DFT results

A (110)-oriented surface of MgZnHF3 [Cmcm, No. 63] (13.5 Å film) was studied in HSE06@PBE, where its calculated electronic band gap equals 7.13 eV. Within SCAN, Pt4Bi3Sb5 [R3] is found to have a calculated electronic band gap of 0.00 eV. Within DFT (PBE), KScNb2O6 [P4/mmm, No. 123] is found to have a calculated electronic band gap of 0.00 eV. Within DFT-LDA, a freestanding sheet of WSeTe [P6_3mc, No. 186] (3 layers) is found to have a calculated electronic band gap of 0.24 eV. Within TPSS, quartz (silicon dioxide) [P3_221, No. 154] is found to have a calculated electronic band gap of 6.13 eV. When SiO2 (P3221) is measured, the band gap is 9.0 eV (quartz, approximate). Within HSE06 hybrid DFT, a (010) film of Cd2SnO4 (about 10 Å thick) is found to have a calculated electronic band gap of 2.08 eV. A (11-20)-oriented surface of Li2SnN2 [P-3m1, No. 164] (9.8 Å film) was studied in HSE06 hybrid DFT, where its calculated electronic band gap equals 1.89 eV. Within rVV10, a sheet of ZrPtSb2Br2 [Pm] (2 layers) is found to have a calculated electronic band gap of 0.00 eV. Within HSE06@PBE, a (10-10)-oriented surface of wurtzite cadmium(II) selenide (11.2 Å film) is found to have a calculated electronic band gap of 1.93 eV. Experimentally, bulk CdSe (P63mc) has a band gap of 1.7 eV (300 K). A freestanding sheet of BiTeCl (bismuth telluride chloride) [P6_3mc, No. 186] (2 layers) was studied in HSE06@PBE, where its calculated electronic band gap equals 1.61 eV. Experiment gives bulk BiTeCl (polar hexagonal layered, P63mc) a band gap of 0.7 eV (optical spectroscopy). Within r2SCAN meta-GGA, a (110)-oriented surface of ordered MgS0.5Se0.5 [P4/mmm, No. 123] (5.3 Å film) is found to have a calculated electronic band gap of 3.45 eV. Li4Si2PN3 [Amm2, No. 38] was studied in DFT (PBE), where its calculated electronic band gap equals 0.63 eV. Within r²SCAN0, SnPbZrTiO6 [R3m, No. 160] is found to have a calculated electronic band gap of 4.14 eV. The (110) surface of BN [F-43m] (9.0 Å film) was studied in DFT (PBEsol), where its calculated electronic band gap equals 2.21 eV. In the lab, bulk BN (cubic (zincblende), F-43m) shows a band gap of 6.0 eV (indirect). Within DFT (PBE), a (100)-oriented surface of beta-NaFeO2-type zinc germanium dinitride (13.6 Å film) is found to have a calculated electronic band gap of 1.21 eV. In the lab, bulk ZnGeN2 (Pna21) shows a band gap of 3.4 eV (direct). MoPBr [P6_3mc, No. 186] was studied in r²SCAN+D3(BJ)-ATM, where its calculated electronic band gap equals 0.23 eV. A (111)-oriented surface of cubic cesium hexaiodozirconate (13.3 Å film) was studied in HSE06@PBE, where its calculated electronic band gap equals 3.15 eV. HfSnO4 [I4_1/a, No. 88] was studied in HSEsol, where its calculated electronic band gap equals 4.45 eV. Within rev-vdW-DF2, a (101)-oriented surface of CuO (copper(II) oxide) [P4_2/mmc, No. 131] (5.0 Å film) is found to have a calculated electronic band gap of 0.00 eV. ScCu2GaO4 [P-3m1, No. 164] was studied in r2SCAN meta-GGA, where its calculated electronic band gap equals 1.39 eV. A (100)-oriented surface of ordered In0.5Ga0.5P [Pmn2_1, No. 31] (6.1 Å film) was studied in HSE06@PBE, where its calculated electronic band gap equals 1.82 eV. As measured, bulk In0.5Ga0.5P (phase not stated) has a band gap of 1.8 eV. A (10-10)-oriented surface of ZnO (zinc(II) oxide) (14.2 Å film) was studied in PBE+D4, where its calculated electronic band gap equals 0.83 eV. In the lab, bulk ZnO (P63mc) shows a band gap of 3.2 eV (bulk). Within DFT (PBEsol), a (11-20)-oriented surface of HfTaC2 [R-3m, No. 166] (8.0 Å film) is found to have a calculated electronic band gap of 0.00 eV. Within PBE0@PBE, Cd3SSeTe [Imm2] is found to have a calculated electronic band gap of 1.81 eV.